According to PBEsol, LaNiGa2 [Cmmm] (+2.4% uniaxial strain along [010]) has a calculated band gap of 0.00 eV.

At the PBE level, Ba3SnS4 [Pm-3m] shows a calculated band gap of 1.06 eV.

At the HSE06 level, zinc-blende iron(II) oxide (on the lattice of ZnO) shows a calculated band gap of 0.00 eV.

According to PBEsol, TiTaHfCo9 [P4mm, tetragonal] has a calculated band gap of 0.00 eV.

At the rev-vdW-DF2 level, orthorhombic PdS2 [Pbca] (-1.5% biaxial strain in the (001) plane, other dimensions held) shows a calculated band gap of 0.00 eV. Experimentally, unstrained PdS2 (Pbca) has a band gap of 0.8 eV (powder, upper end of quoted experimental range 0.7-0.8 eV).

At the PBE level, BaMg2Pb2 [P4/nmm, tetragonal] (+1.5% biaxial strain in the (001) plane, other dimensions held) shows a calculated band gap of 0.00 eV.

At the LDA level, CsPbI2Br perovskite [P4/mmm] shows a calculated band gap of 1.32 eV.

According to HSEsol, W2MoSe9 [P-3m1, trigonal] has a calculated band gap of 0.00 eV.